First-principles data

crystal	symmetry	case	expt.	theory	remark	result
O3-lithium chromium oxide	-	under uniaxial strain of +1.6% in the [0001] direction	-	WC	not the ground state	mean electron effective mass 1.16 m_e
LiGeNO	Pmmn, #59	-	-	WC	-	calculated smallest direct gap 1.905 eV
ScIrAl	P-62m, #189	-	-	N12	-	formation energy -0.91 eV/atom
La3RuSn	Pm-3m, #221	at 2 GPa	-	PET-OMat-S (machine-learned potential)	-	volume 31.2 Å³/atom
ordered MnSi0.5Ge0.5	P21, #4	-	MnSi0.5Ge0.5 (alloy, B20 cubic chiral, P213): saturation moment per atom = 0.5 μB (high-field magnetization)	LDA	-	net magnetic moment 0.44 μB/atom
ordered Ta1.25Nb0.75MnIn	I4mm, #107	at 5 GPa	-	r²SCAN	-	volume 16.5 Å³/atom
Hf2Nb2WC5	R3m, #160	-	-	r²SCAN	-	lattice constant a 3.192 Å; lattice constant c 78.12 Å; density 11.37 g/cm³; mean distance to the nearest neighbour 2.243 Å; shortest distance from Nb to its first shell of neighbours 2.227 Å; longest distance from Nb to its first shell of neighbours 2.271 Å
RuIrCu2Al2	Fmm2, #42	-	-	LDA	-	density of states within about 0.2 eV of the Fermi level 0.517 states/eV per atom
KLiCdO2	C2/m, #12	-	-	PBEsol	-	formation energy -1.37 eV/atom
Ba2LaRuO6	R-3, #148	under uniaxial strain of +0.8% in the [1-100] direction	unstrained Ba2LaRuO6 (P-1): ordered moment = 1.96 μB (powder, for Ru, neutron diffraction)	r²SCAN	-	largest spin moment on one atom 2.099 μB; energy relative to the unstrained cell 0.073 meV/atom; uniaxial stress, positive in tension 0.648 GPa
Zr2CrAg	P4/mmm, #123	-	-	LAK	doubtful: it includes the strain energy of another functional's geometry	formation energy 0.27 eV/atom
Ru2Co3Pd2	C2/m, #12	-	-	PBEsol	-	mean distance from the Ru site to its 12 nearest neighbours 2.597 Å